compound & symmetry & case & theory & remark & result & expt. \\
\hline
Ge3Si3SeN7 & R3 & close pair & GGA-PBEsol & - & pairwise interaction energy ΔE$_{int}$ (positive = repulsive) -2.495 eV & - \\
InGaSe$_{2}$ & P$\bar{3}$m1 & 2D sheet, 2 monolayers & HSE & - & calculated bandgap energy 1.9 eV & - \\
Zn$_{6}$Se$_{3}$Te$_{2}$S & P1 & - & r²SCAN & - & highest Γ-point phonon frequency of the simulation cell 276.7 cm⁻¹; ΔH$_{mix}$ relative to Zn$_{2}$SeTe (P2) and Zn$_{2}$SeS (P2) 12.65 meV/atom & - \\
NbW & Cmmm & (010) facet, film thickness 11.2 Å & WC & - & WF 4.7 eV & - \\
β-gallium(II) sulfide & - & - & PBEsol+D3 & - & electron effective mass 0.54 mₑ & - \\
2H-aluminum phosphide & - & (10$\bar{1}$0) facet, film thickness 10.1 Å & GGA-PBE & - & EA 3.9 eV & - \\
ZnIn$_{2}$TeSe$_{3}$ & Cm & - & r²SCAN & - & heat of formation -0.7 eV per atom & - \\
LiYGa$_{4}$ & P$\bar{6}$m2 & (11$\bar{2}$0) facet, film thickness 4.4 Å & r²SCAN & - & electronic density of states near the Fermi level (within about 0.2 eV) 0.630 states/eV per atom & - \\
Mg$_{2}$GeSiO$_{6}$ & R3 & neutral antisite Si on the Ge sublattice (SiGe), relative to the pure elements, supercell of 40 atoms & GGA-PBEsol & doubtful: it includes the strain energy of another functional's geometry & formation energy E$_{f}$ -2.8 eV & - \\
ZrTiSi$_{4}$ & Amm2 & neutral Si vacancy (VSi) (site 3 of 4), relative to the pure elements, supercell of 30 atoms & r2SCAN+SOC & doubtful: it includes the strain energy of another functional's geometry & formation energy E$_{f}$ 1.5 eV & - \\
SnGeBiSb$_{3}$Se$_{8}$ & - & 2D sheet & r²SCAN & doubtful & EA 5.5 eV & - \\
GaAlN2 & Pmn21 & - & PBEsol+D3(BJ) & - & calculated largest spacing between adjacent energy levels near the Fermi level 3.002 eV; calculated highest occupied to lowest unoccupied eigenvalue gap 3.002 eV & - \\
MoReS$_{2}$Te$_{2}$ & Cm & - & vdW-DF-cx & doubtful: it includes the strain energy of another functional's geometry & heat of formation -0.3 eV per atom & - \\
Pt (platinum) & - & Co at a substitutional site (CoPt), 1-in-27 replacement & GGA-PBEsol & - & electronic density of states near the Fermi level (within about 0.4 eV) 1.453 states/eV per atom; spin polarization near the Fermi level -8.58 %; total magnetization of the cell 3.718 Bohr magnetons; largest local magnetic moment (spin contribution) 2.107 Bohr magnetons & - \\
CdHgSSe & R3m & (11-20) surface, 8.5 Å film & GGA-PBEsol & - & EA 4.6 eV & - \\
BiSbSeTe2 & C2/m & sheet, 1 layer & r2SCAN+D3(BJ)-ATM & - & E$_{vac}$ − E$_{VBM}$ 5.3 eV & - \\
AuCuSnBi & P3m1 & (11$\bar{2}$0) facet, film thickness 8.9 Å & r²SCAN & - & WF 4.5 eV & - \\
Ta$_{6}$SnPb & Pm$\bar{3}$ & neutral antisite Ta on the Sn sublattice (TaSn), 32-atom host supercell & GGA-PBEsol & doubtful: the average over energy may be far from the value at the Fermi level itself, and can even change the other way & electronic density of states near the Fermi level (within about 0.4 eV) 0.851 states/eV per atom & - \\
WMoS$_{4}$ & Cm & 2D sheet, 2 monolayers & PBE0@PBE & - & calculated minimum direct band gap 2.881 eV & bulk WMoS4 (alloy, P63/mmc): smallest direct gap 1.92 eV (80 K, reflectance) \\
RuRhCoAl$_{3}$ & Amm2 & (010) facet, film thickness 8.3 Å & r²SCAN & - & surface formation energy 2.5 J/m^2 & - \\
Ti$_{4}$C$_{3}$N & R$\bar{3}$m & neutral antisite C on the N sublattice (CN), relative to the pure elements, supercell of 32 atoms & PET-MAD-S 1.6 (machine-learned potential) & - & formation energy E$_{f}$ 2.0 eV & - \\
InGaAlP$_{3}$ & P3m1 & Si replacing Al (SiAl) (site 1 of 2), 1-in-6 replacement & GGA-PBEsol & - & lattice parameter along the a axis 3.957 angstrom; c lattice constant 19.31 angstrom; average distance from the impurity site to the 4 nearest atoms 2.314 angstrom; lattice volume change on a per-atom basis -0.327 % & - \\
MoC & - & (11-20) film, about 7 Å thick, with P for the outermost C & GGA-PBE & - & electronic density of states near the Fermi level (within about 0.2 eV) 0.582 states/eV per atom & - \\
HgMg$_{4}$ZnS$_{4}$Se$_{2}$ & Cm & - & r²SCAN & - & electron effective mass 0.24 mₑ & - \\